DFT results

According to GGA-PBEsol, sodium hexatitanate (C2/m) has an enthalpy of formation of -2.97 eV/atom. Experimentally, Na2Ti6O13 (C2/m) has a formation enthalpy of -6320 kJ/mol (powder, 298.15 K, hydrofluoric acid solution calorimetry).
According to PBE+D3, orthorhombic palladium diselenide (remark: the same as without the splitting, since it is a metal in PBE+D3) has a maximum Gamma-point phonon wavenumber with the LO-TO correction of 210 cm⁻¹.
At the GGA-PBEsol level, orthorhombic chromium arsenide shows a G_iso of 80.2 GPa, an isotropic modulus of elasticity E of 193 GPa, an aggregate Poisson's ratio of 0.203, a single-crystal elastic constant C11 of 213 GPa, a single-crystal elastic constant C12 of 83.8 GPa and a single-crystal elastic constant C13 of 73.6 GPa.
At the LAK level, zinc-blende GaP (F-43m) shows an enthalpy of formation of -0.59 eV/atom. In the lab, GaP (F-43m) shows a formation enthalpy of -24.8 kcal/mol, or -0.538 eV/atom (sphalerite, 298 K, from cell with red phosphorus, emf).
At the rVV10 level, magnesium metasilicate ilmenite shows a mean atomic volume of 9.1 Å3/atom. Experimentally, it has a volume of 8.75 Å³/atom (diffraction).
At the RPBE level, indium fluoride (R-3c) shows an enthalpy of formation of -2.42 eV/atom. When it is measured, the formation enthalpy is -1189.9 kJ/mol, or -3.0831 eV/atom (298 K).
At the r2SCAN+D4 level, D022 niobium trialuminide shows a mean atomic volume of 15.6 Å3/atom.
According to BEEF-vdW, potassium chloride has a νTO(Γ) of 130 cm⁻¹. In the lab, it shows a zone-centre TO phonon of 142 cm⁻¹ (infrared reflectivity oscillator fit).
According to optB86b-vdW, ScNi (Pm-3m) has an enthalpy of formation of -0.54 eV/atom. In experiments on it, the formation enthalpy is -89.3 kJ/mol (give or take 0.024, by direct synthesis calorimetry).
At the revPBE level, 1T-titanium diselenide (remark: it relaxed far from the starting structure; from a calculation that gave no moduli) shows a single-crystal elastic constant C11 of 64.9 GPa, a single-crystal elastic constant C12 of 13.4 GPa, a single-crystal elastic constant C13 of 0.1 GPa, a single-crystal elastic constant C33 of 0.3 GPa, a single-crystal elastic constant C44 of 0.0 GPa and a single-crystal elastic constant C66 of 25.8 GPa. As measured, it has a C11 of 120 GPa, a C12 of 42 GPa (trigonal, single crystal, inelastic neutron scattering), a C33 of 39 GPa (trigonal, single crystal, inelastic neutron scattering), a C44 of 14.3 GPa (trigonal, single crystal, inelastic neutron scattering) and a C66 of 39 GPa (trigonal, single crystal, inelastic neutron scattering).
At the r2SCAN0 level, lead germanate (P3) shows a G_iso of 23.9 GPa, an isotropic modulus of elasticity E of 59.1 GPa, an aggregate Poisson's ratio of 0.235, a single-crystal elastic constant C11 of 70.7 GPa, a single-crystal elastic constant C12 of 25.7 GPa and a single-crystal elastic constant C13 of 14.5 GPa. Experimentally, Pb5Ge3O11 (P3) has a shear modulus of 23.91 GPa (trigonal, single crystal, 298 K, Hill average of single-crystal constants, adiabatic, resonance), a Poisson's ratio of 0.248 (trigonal, single crystal, 298 K, Hill average of single-crystal constants, adiabatic, resonance), a C11 of 68 GPa (298 K, ultrasonic), a C12 of 25.7 GPa (298 K, ultrasonic) and a C13 of 17.9 GPa (298 K, ultrasonic pulse superposition).
According to diffusion Monte Carlo, strontium tetraborate (Pmn2_1) (single point on the r2SCAN geometry) has a cohesive energy per atom of 6.67 eV/atom.